Calculated properties

## scandium zirconium arsenide (ScZrAs2) (space group R-3m)
DFT (r2SCAN) results
V/N: 20 A^3/atom

## Al8V7O25(BO3) (space group P1)
hybrid DFT (HSE06) results
V/N: 11 A^3/atom

## nickel gallium selenide (NiGa2Se4) (space group P-3m1)
DFT (r2SCAN) results
V/N: 23 A^3/atom

## intermetallic Tm6Ni13Zn3 (space group R-3m)
DFT (r2SCAN) results
V/N: 15 A^3/atom

## Cu12Ni2SiTe12 (space group P1)
DFT-PBEsol results
V/N: 21 A^3/atom

## ScIr3Sn2 (space group P-6m2)
DFT (r2SCAN) results
V/N: 20 A^3/atom

## ZrOSe (space group P213)
DFT (r2SCAN) results
V/N: 17 A^3/atom

## strontium ruthenium oxide (Sr4Ru2O9) (space group P321)
DFT (r2SCAN) results
V/N: 15 A^3/atom

## Ba4Nd2Cu5TaO14 (space group P4/mmm)
DFT (r2SCAN) results
V/N: 14 A^3/atom

## Ga2GeTe2 (space group P-3m1)
r2SCAN+rVV10 results
V/N: 29 A^3/atom

## zirconium indium boride (ZrInB) (space group R-3m), NM calculation
DFT (r2SCAN) results
V/N: 17 A^3/atom

## LiLa3Ta2O8F4 (space group C2/c)
DFT (r2SCAN) results
V/N: 14 A^3/atom

## Ti4V2Ga2Ge4C3 (space group C2/c)
DFT-PBEsol results
V/N: 14 A^3/atom

## AuSc15Ge8Se32 (space group C2/m)
r2SCAN+rVV10 results
V/N: 25 A^3/atom

## HgCdSnGeAs4 (space group I-4)
r2SCAN+rVV10 results
V/N: 26 A^3/atom

## calcium holmium nitride (CaHo4N4) (space group P2/m)
DFT (r2SCAN) results
V/N: 16 A^3/atom

## powellite (CaMoO4)
hybrid DFT (HSE06) results
V/N: 13 A^3/atom
observed: volume = 12.99 Å³/atom (298 K, diffraction)

## Ba9Sc2Hf6O23F2 (space group I4/mmm)
DFT (r2SCAN) results
V/N: 15 A^3/atom

## Ba5SrMg2Si4O16 (space group C2/m)
DFT (r2SCAN) results
V/N: 14 A^3/atom

## Ga4Te3Se (space group P63/mmc)
r2SCAN+rVV10 results
V/N: 29 A^3/atom

## Sn2Ge7Si6 (space group C2221)
r2SCAN+rVV10 results
V/N: 23 A^3/atom

## Mg5FeGeO8 (space group Immm)
hybrid DFT (HSE06) results
V/N: 10 A^3/atom

## iron gallium aluminum selenide (FeGaAlSe4) (space group P3m1)
DFT (r2SCAN) results
V/N: 24 A^3/atom

## KHgB2CN (space group Cm)
r2SCAN+rVV10 results
V/N: 18 A^3/atom